DFT results

formula; symmetry; system; method; result; experiment
Fe₇Ti₃O₁₅; Cc, no. 9; -; r2SCAN+U; "elastic shear modulus 78 GPa; tensile modulus 206 GPa"; -
SiAsS; P1̄, no. 2; -; r2SCAN+rVV10; computed smallest valence-to-conduction band separation at the same k-point 2.02 eV; -
beryllium selenate; I4̄, no. 82; -; AFQMC on cohesion (against r2SCAN); cohesive energy correction ΔE_coh from AFQMC -0.03 eV per atom; -
NaGaSi₂O₆; C2/c, no. 15; -; HSE06 hybrid DFT; "bulk modulus K at the HSE06 level 125.4 GPa; G_HSE06 71 GPa; HSE06 Young's modulus 180 GPa"; bulk modulus 122 GPa (clinopyroxene, 300 K)
NbMnSi; P6̄2m, no. 189; -; revTPSS; "maximum atomic magnetic moment μ_max 1.82 μ_B; magnetization 0.00 T; absolute DOS spin polarization at E_F 0.00 %; FM stabilisation energy against the most favourable competing order -97 meV per magnetic atom"; -
RbSbF6; R-3; -; r2SCAN meta-GGA; "elastic shear modulus 10 GPa; tensile modulus 25 GPa"; -
o-ScRuSi; -; -; r2SCAN meta-GGA; formation energy from the elements -0.9 eV per atom; -
Zr₃WN₆; Cmc2₁, no. 36; (110) surface; r2SCAN meta-GGA; ionization potential 5.4 eV; -
Mg₅Rh₆Sb; Immm, no. 71; (123) surface; r2SCAN meta-GGA; work function Φ 4.3 eV; -
orthorhombic perovskite scandium aluminate; -; (021) surface; r2SCAN meta-GGA; surface energy γ 1.8 J m-2; -
AgNbF6; R-3; -; r2SCAN+rVV10; formation energy from the elements -2.9 eV per atom; -
Hf₃V₂Ga₆; Pmmn, no. 59; (001) surface; r2SCAN meta-GGA; surface energy γ 1.8 J m-2; -
Ni₅GeP; P4/mmm, no. 123; -; r2SCAN meta-GGA; formation energy from the elements -0.4 eV per atom; -
CoIr; P6̄m2, no. 187; -; r2SCAN meta-GGA; formation energy from the elements 0.0 eV per atom; -
Ti₅Sn; Cmcm, no. 63; -; r2SCAN meta-GGA; volume per atom 18 Å3/atom; -
rock-salt thorium monosulfide; -; compare: mixture; RPBE against the same mixture relaxed again; RPBE formation energy with respect to the mixture of competing phases -101 meV atom⁻¹; -
ZnCN2; I-42d; -; r2SCAN meta-GGA; "elastic shear modulus 24 GPa; tensile modulus 65 GPa"; -
rubidium calcium bromide; Pnma, no. 62; -; r2SCAN meta-GGA; magnetic moment per atom 0.0 μB/atom; -
CrIn4; Im-3m; -; r2SCAN meta-GGA; "mass per unit volume 6.72 g/cm³; E_coh 2.61 eV per atom; DOS at the Fermi level 0.44 per eV per atom"; -
GdMgPd; P-62m; -; PBEsol+DMFT at 600 K with a fixed double counting; magnetic-ion character at the poorer band edge in DMFT, set to 0 if gapless or if a wide band determines the gap 0.00 %; -
HfTi₂Sb; P4₂/mmc, no. 131; -; GGA-PBEsol; "elastic shear modulus 28 GPa; tensile modulus 79 GPa"; -
CdGaPS; R3m; -; AFQMC on cohesion (against r2SCAN); cohesive energy correction ΔE_coh from AFQMC 0.09 eV per atom; -
BaPtSi; P2₁3, no. 198; -; r2SCAN meta-GGA; formation energy from the elements -1.1 eV per atom; -
jadeite (NaAlSi2O6); C2/c; -; r2SCAN meta-GGA; volume per atom 10 Å3/atom; volume 10.02 Å³/atom (73 K, diffraction)